Measurements on CaZrF6 (Fm-3m) find a highest zone-centre phonon of 637 cm⁻¹ (powder, 295 K, micro-Raman). When cubic calcium zirconium hexafluoride is calculated with DFT-LDA (remark: without LO-TO splitting), the highest Γ-point phonon frequency is 646 cm^-1.